Compound, Symmetry, Case, Theory, Remark, Result, experiment
CaCo2MnO6, Cm, temperature: 300, Boltzmann equation in the hybrid HSE06, without scattering by spins, directionally averaged HSE06 κ_L at 300 K 30.2 W/(m K); lowest directional lattice thermal conductivity at 300 K from the Boltzmann transport equation with HSE06 9.01 W/(m K); κ_L anisotropy (max/min) at 300 K from the HSE06 phonon BTE 4.69, -
Cu2Ta4O11, C2/c, temperature: 300, Boltzmann equation in the hybrid HSE06, -, "directionally averaged HSE06 κ_L at 300 K 2.63 W/(m K); mean relative phonon linewidth at 300 K (HSE06) 2.9 %; relative coherence contribution to the lattice thermal conductivity at 300 K (BTE, HSE06) 24.56 %", -
LaZnSnH, P3m1, temperature: 300, Boltzmann equation in the hybrid HSE06, -, "directionally averaged HSE06 κ_L at 300 K 5.9 W/(m K); lowest directional lattice thermal conductivity at 300 K from the Boltzmann transport equation with HSE06 4.31 W/(m K); κ_L anisotropy (max/min) at 300 K from the HSE06 phonon BTE 1.56; mean ratio of phonon linewidth to phonon frequency at 300 K from the Boltzmann equation with HSE06 force constants 1.17 %; relative coherence contribution to the lattice thermal conductivity at 300 K (BTE, HSE06) 1.18 %", -
orthorhombic barium orthosilicate, Pnma, temperature: 300, Boltzmann equation in the hybrid HSE06, -, "directionally averaged HSE06 κ_L at 300 K 0.90 W/(m K); lowest directional lattice thermal conductivity at 300 K from the Boltzmann transport equation with HSE06 0.77 W/(m K); κ_L anisotropy (max/min) at 300 K from the HSE06 phonon BTE 1.31; mean ratio of phonon linewidth to phonon frequency at 300 K from the Boltzmann equation with HSE06 force constants 7.56 %; relative coherence contribution to the lattice thermal conductivity at 300 K (BTE, HSE06) 40.93 %", -
LaAlTeO6, P312, temperature: 300, Boltzmann equation in the hybrid HSE06, -, "directionally averaged HSE06 κ_L at 300 K 8.5 W/(m K); lowest directional lattice thermal conductivity at 300 K from the Boltzmann transport equation with HSE06 7.39 W/(m K); κ_L anisotropy (max/min) at 300 K from the HSE06 phonon BTE 1.22; mean ratio of phonon linewidth to phonon frequency at 300 K from the Boltzmann equation with HSE06 force constants 1.10 %; relative coherence contribution to the lattice thermal conductivity at 300 K (BTE, HSE06) 2.00 %", -
YN (yttrium nitride), P63/mmc, temperature: 300, Boltzmann equation in the hybrid HSE06, -, "directionally averaged HSE06 κ_L at 300 K 45.7 W/(m K); lowest directional lattice thermal conductivity at 300 K from the Boltzmann transport equation with HSE06 33.81 W/(m K); κ_L anisotropy (max/min) at 300 K from the HSE06 phonon BTE 2.05; mean ratio of phonon linewidth to phonon frequency at 300 K from the Boltzmann equation with HSE06 force constants 1.40 %; relative coherence contribution to the lattice thermal conductivity at 300 K (BTE, HSE06) 0.25 %", -
Al2HfTi2O9, R-3c, temperature: 300, Boltzmann equation in the hybrid HSE06, -, "directionally averaged HSE06 κ_L at 300 K 6.8 W/(m K); lowest directional lattice thermal conductivity at 300 K from the Boltzmann transport equation with HSE06 6.57 W/(m K); κ_L anisotropy (max/min) at 300 K from the HSE06 phonon BTE 1.05; mean ratio of phonon linewidth to phonon frequency at 300 K from the Boltzmann equation with HSE06 force constants 1.73 %; relative coherence contribution to the lattice thermal conductivity at 300 K (BTE, HSE06) 9.71 %", -
ZnS (zinc sulfide), P42/mnm, temperature: 300, Boltzmann equation in the hybrid HSE06, -, "directionally averaged HSE06 κ_L at 300 K 17.9 W/(m K); lowest directional lattice thermal conductivity at 300 K from the Boltzmann transport equation with HSE06 15.88 W/(m K); κ_L anisotropy (max/min) at 300 K from the HSE06 phonon BTE 1.39; mean ratio of phonon linewidth to phonon frequency at 300 K from the Boltzmann equation with HSE06 force constants 1.99 %; relative coherence contribution to the lattice thermal conductivity at 300 K (BTE, HSE06) 0.64 %", "ZnS (F-43m): thermal conductivity 18.6 W/(m K) (polycrystal, 99.99% dense, 300 K, steady-state longitudinal heat flow)"
Lu2WO6, P2/c, temperature: 300, Boltzmann equation in the hybrid HSE06, -, "directionally averaged HSE06 κ_L at 300 K 4.6 W/(m K); lowest directional lattice thermal conductivity at 300 K from the Boltzmann transport equation with HSE06 3.67 W/(m K); κ_L anisotropy (max/min) at 300 K from the HSE06 phonon BTE 1.42; mean relative phonon linewidth at 300 K (HSE06) 2.1 %; relative coherence contribution to the lattice thermal conductivity at 300 K (BTE, HSE06) 10.74 %", -
Mg16Cr3S19, R3, temperature: 300, Boltzmann equation in the hybrid HSE06, without scattering by spins, directionally averaged HSE06 κ_L at 300 K 4.42 W/(m K); lowest directional lattice thermal conductivity at 300 K from the Boltzmann transport equation with HSE06 4.39 W/(m K); κ_L anisotropy (max/min) at 300 K from the HSE06 phonon BTE 1.02, -
TiGeO4, P2/c, temperature: 300, Boltzmann equation in the hybrid HSE06, -, "directionally averaged HSE06 κ_L at 300 K 10.1 W/(m K); lowest directional lattice thermal conductivity at 300 K from the Boltzmann transport equation with HSE06 7.98 W/(m K); κ_L anisotropy (max/min) at 300 K from the HSE06 phonon BTE 1.55; mean ratio of phonon linewidth to phonon frequency at 300 K from the Boltzmann equation with HSE06 force constants 2.06 %; relative coherence contribution to the lattice thermal conductivity at 300 K (BTE, HSE06) 6.59 %", -
ErCu3FeTi3O12, R-3, temperature: 300, Boltzmann equation in the hybrid HSE06, without scattering by spins, directionally averaged HSE06 κ_L at 300 K 2.32 W/(m K); lowest directional lattice thermal conductivity at 300 K from the Boltzmann transport equation with HSE06 2.21 W/(m K); κ_L anisotropy (max/min) at 300 K from the HSE06 phonon BTE 1.07, -
FeAuO2, R-3m, temperature: 300, Boltzmann equation in the hybrid HSE06, "without scattering by spins, k-mesh untested", directionally averaged HSE06 κ_L at 300 K 20.0 W/(m K); lowest directional lattice thermal conductivity at 300 K from the Boltzmann transport equation with HSE06 14.79 W/(m K); κ_L anisotropy (max/min) at 300 K from the HSE06 phonon BTE 2.05, -
Al3SiCN3, Pmn21, temperature: 300, Boltzmann equation in the hybrid HSE06, -, "directionally averaged HSE06 κ_L at 300 K 180.6 W/(m K); lowest directional lattice thermal conductivity at 300 K from the Boltzmann transport equation with HSE06 177.19 W/(m K); κ_L anisotropy (max/min) at 300 K from the HSE06 phonon BTE 1.03; mean ratio of phonon linewidth to phonon frequency at 300 K from the Boltzmann equation with HSE06 force constants 0.22 %; relative coherence contribution to the lattice thermal conductivity at 300 K (BTE, HSE06) 0.19 %", -
Be2Ge5N8, P21/m, temperature: 300, Boltzmann equation in the hybrid HSE06, -, "directionally averaged HSE06 κ_L at 300 K 54.0 W/(m K); lowest directional lattice thermal conductivity at 300 K from the Boltzmann transport equation with HSE06 36.45 W/(m K); κ_L anisotropy (max/min) at 300 K from the HSE06 phonon BTE 1.75; mean ratio of phonon linewidth to phonon frequency at 300 K from the Boltzmann equation with HSE06 force constants 0.31 %; relative coherence contribution to the lattice thermal conductivity at 300 K (BTE, HSE06) 0.38 %", -
SrB4S7, Pmn21, temperature: 300, Boltzmann equation in the hybrid HSE06, -, "directionally averaged HSE06 κ_L at 300 K 4.4 W/(m K); lowest directional lattice thermal conductivity at 300 K from the Boltzmann transport equation with HSE06 2.84 W/(m K); κ_L anisotropy (max/min) at 300 K from the HSE06 phonon BTE 1.97; mean ratio of phonon linewidth to phonon frequency at 300 K from the Boltzmann equation with HSE06 force constants 1.13 %; relative coherence contribution to the lattice thermal conductivity at 300 K (BTE, HSE06) 6.04 %", -
delafossite LaCuO2, -, temperature: 300, Boltzmann equation in the hybrid HSE06, -, "directionally averaged HSE06 κ_L at 300 K 18.2 W/(m K); lowest directional lattice thermal conductivity at 300 K from the Boltzmann transport equation with HSE06 14.56 W/(m K); κ_L anisotropy (max/min) at 300 K from the HSE06 phonon BTE 1.75; mean ratio of phonon linewidth to phonon frequency at 300 K from the Boltzmann equation with HSE06 force constants 2.61 %; relative coherence contribution to the lattice thermal conductivity at 300 K (BTE, HSE06) 0.89 %", -
Ba2GaTaO6, Fm-3m, temperature: 300, Boltzmann equation in the hybrid HSE06, -, "directionally averaged HSE06 κ_L at 300 K 7.6 W/(m K); lowest directional lattice thermal conductivity at 300 K from the Boltzmann transport equation with HSE06 7.55 W/(m K); κ_L anisotropy (max/min) at 300 K from the HSE06 phonon BTE 1.00; mean ratio of phonon linewidth to phonon frequency at 300 K from the Boltzmann equation with HSE06 force constants 2.02 %; relative coherence contribution to the lattice thermal conductivity at 300 K (BTE, HSE06) 5.47 %", -
spinel zinc cobaltite, -, temperature: 300, Boltzmann equation in the hybrid HSE06, -, "directionally averaged HSE06 κ_L at 300 K 65.4 W/(m K); lowest directional lattice thermal conductivity at 300 K from the Boltzmann transport equation with HSE06 65.35 W/(m K); κ_L anisotropy (max/min) at 300 K from the HSE06 phonon BTE 1.00; mean ratio of phonon linewidth to phonon frequency at 300 K from the Boltzmann equation with HSE06 force constants 0.31 %; relative coherence contribution to the lattice thermal conductivity at 300 K (BTE, HSE06) 1.05 %", -
CuMgPt2O6, Cmmm, temperature: 300, Boltzmann equation in the hybrid HSE06, without scattering by spins, directionally averaged HSE06 κ_L at 300 K 27.7 W/(m K); lowest directional lattice thermal conductivity at 300 K from the Boltzmann transport equation with HSE06 15.51 W/(m K); κ_L anisotropy (max/min) at 300 K from the HSE06 phonon BTE 2.82, -
NbSbO5, P-1, temperature: 300, Boltzmann equation in the hybrid HSE06, -, "directionally averaged HSE06 κ_L at 300 K 14.4 W/(m K); lowest directional lattice thermal conductivity at 300 K from the Boltzmann transport equation with HSE06 11.12 W/(m K); κ_L anisotropy (max/min) at 300 K from the HSE06 phonon BTE 1.65; mean ratio of phonon linewidth to phonon frequency at 300 K from the Boltzmann equation with HSE06 force constants 1.10 %; relative coherence contribution to the lattice thermal conductivity at 300 K (BTE, HSE06) 2.00 %", -